## SbSO (space group I4/mmm), at 6 GPa
LDA results
DOS near E_F (about ±0.2 eV): 0.118 states/eV per atom

## Pt2Ni (space group P-3m1)
GGA-PBEsol results
DOS near E_F (about ±0.2 eV): 1.565 states/eV per atom
avg. Fermi velocity v_F: 3.364 10⁵ m/s
electron spin polarization in an energy window around E_F: -44.12 %
largest atomic spin magnetic moment: 0.814 μB

## Fe3Cu4 (space group R3), +1.5% biaxial strain in the (10-10) plane
HSE12 results
remark: doubtful: the cells may be in different spin or electronic states, so their differences needn't come from the stated change
DOS near E_F (about ±0.2 eV): 0.255 states/eV per atom
electron spin polarization in an energy window around E_F: -19.99 %
largest atomic spin magnetic moment: 3.271 μB

## CoAg2CuSn2 (space group Immm)
GGA-PBEsol results
remark: not the ground state
DOS near E_F (about ±0.2 eV): 0.640 states/eV per atom
electron spin polarization in an energy window around E_F: -27.21 %
largest atomic spin magnetic moment: 0.807 μB

## CoPtSi (space group P4/nmm), -2.25% uniaxial strain along [001]
GGA-PBEsol results
DOS near E_F (about ±0.2 eV): 0.764 states/eV per atom
elastic strain energy: 3.964 meV/atom
applied uniaxial stress (σ > 0 for tension): -4.711 GPa

## Sr2AuPd3Ga4 (space group P-4m2)
GGA-PBEsol results
DOS near E_F (about ±0.2 eV): 0.539 states/eV per atom

## ordered Sr0.5Ca1.5IrAgN (space group Fmmm)
OFR2 results
DOS near E_F (about ±0.2 eV): 0.417 states/eV per atom

## Pb2CoWO6 (space group C2/m)
MS2 results
DOS near E_F (about ±0.2 eV): 0.338 states/eV per atom
electron spin polarization in an energy window around E_F: -100 %
largest atomic spin magnetic moment: 2.689 μB

## Ti2Cd (space group P63/mmc)
MS1 results
DOS near E_F (about ±0.2 eV): 0.538 states/eV per atom
electron spin polarization in an energy window around E_F: 26.50 %
largest atomic spin magnetic moment: 1.141 μB

## Sc2CoCGe (space group C2/m)
LDA results
DOS near E_F (about ±0.2 eV): 0.590 states/eV per atom

## Zr3Mo2C2N3 (space group R3m), at 5 GPa
HSE results
DOS near E_F (about ±0.2 eV): 0.331 states/eV per atom

## Mo2Ag3Co3 (space group Amm2)
TM results
DOS near E_F (about ±0.2 eV): 0.975 states/eV per atom
electron spin polarization in an energy window around E_F: 8.96 %
largest atomic spin magnetic moment: 1.158 μB

## CaLaFe4Si4 (space group P4/mmm), on the lattice of CaLaFe4Ge4
HSE results
DOS near E_F (about ±0.2 eV): 0.311 states/eV per atom

## NbCoSe2 (space group P-4m2)
rVV10 results
DOS near E_F (about ±0.2 eV): 0.746 states/eV per atom
avg. Fermi velocity v_F: 1.690 10⁵ m/s
electron spin polarization in an energy window around E_F: -1.08 %
largest atomic spin magnetic moment: 0.656 μB
MAE per unit volume (positive for easy-axis anisotropy): -0.331 MJ/m³
orbital moment m_orb of the most strongly magnetic element: 0.025 μB

## UIrAl (space group P-62m)
GGA-PBEsol results
DOS near E_F (about ±0.2 eV): 1.631 states/eV per atom
electron spin polarization in an energy window around E_F: 51.21 %
largest atomic spin magnetic moment: 1.515 μB
measured: ordered moment 0.93 μB (for U, give or take 0.1, at a low temperature, by neutron diffraction, on a single crystal)

## ordered ScAs0.5Sb0.5 (space group P4/mmm)
LDA (VWN) results
DOS near E_F (about ±0.2 eV): 0.151 states/eV per atom
avg. Fermi velocity v_F: 5.784 10⁵ m/s

## WNb2S4Se2 (space group P-6m2)
rev-vdW-DF2 results
DOS near E_F (about ±0.2 eV): 0.658 states/eV per atom

## Ti4TaC5 (space group I4/m), on the lattice of Zr4TaC5
HSEsol+SOC results
DOS near E_F (about ±0.2 eV): 0.181 states/eV per atom

## AlAuB4 (space group P6/mmm), at 3 GPa
r²SCAN results
DOS near E_F (about ±0.2 eV): 0.139 states/eV per atom

## SrMg2Cd2 (space group I4/mmm)
MS-PBEl results
DOS near E_F (about ±0.2 eV): 0.578 states/eV per atom

## LaCuPb (space group P63mc), +1.5% biaxial strain in the (10-10) plane
r²SCAN+SOC results
DOS near E_F (about ±0.2 eV): 0.210 states/eV per atom

## MoTiSe4 (space group C2/m)
r²SCAN+rVV10 results
DOS near E_F (about ±0.2 eV): 0.580 states/eV per atom

## NbNi2Al (space group P4/mmm), on the lattice of NbPd2Al
r²SCAN results
DOS near E_F (about ±0.2 eV): 0.844 states/eV per atom
avg. Fermi velocity v_F: 3.761 10⁵ m/s
Hill shear modulus: 50.81 GPa
Hill Young's modulus E_H: 127.6 GPa
c11: 161.2 GPa
c12: 51.45 GPa

## Y4Po3Te (space group Pm-3m)
mBEEF results
DOS near E_F (about ±0.2 eV): 0.605 states/eV per atom

## SrMgAl4 (space group F-43m)
r²SCAN results
DOS near E_F (about ±0.2 eV): 0.422 states/eV per atom

## GeSe (space group P63/mmc)
HISS results
DOS near E_F (about ±0.2 eV): 0.031 states/eV per atom

## Y2Cr2CSi2 (space group C2/m)
r²SCAN results
DOS near E_F (about ±0.2 eV): 0.368 states/eV per atom

## In2Sn2O5 (space group P-3m1), on the lattice of In2Zn2O5
TM results
DOS near E_F (about ±0.2 eV): 0.127 states/eV per atom

## Ta5Co4Mo (space group P4/mmm)
r²SCAN-L results
DOS near E_F (about ±0.2 eV): 1.125 states/eV per atom

## Fe3Si (space group Fm-3m), +2.4% uniaxial strain along [001], other dimensions held
LDA (VWN) results
DOS near E_F (about ±0.2 eV): 1.030 states/eV per atom
avg. Fermi velocity v_F: 1.897 10⁵ m/s
electron spin polarization in an energy window around E_F: 18.86 %
largest atomic spin magnetic moment: 2.441 μB
measured: unstrained Fe3Si (Fm-3m): ordered moment 2.2 μB (for Fe)

## Cu7Cd (space group Fm-3m), +1.5% uniaxial strain along [001], other dimensions held
MS-PBEl results
DOS near E_F (about ±0.2 eV): 0.317 states/eV per atom

## RuNiCu (space group Imm2), at 5 GPa
r²SCAN results
DOS near E_F (about ±0.2 eV): 1.348 states/eV per atom
avg. Fermi velocity v_F: 2.175 10⁵ m/s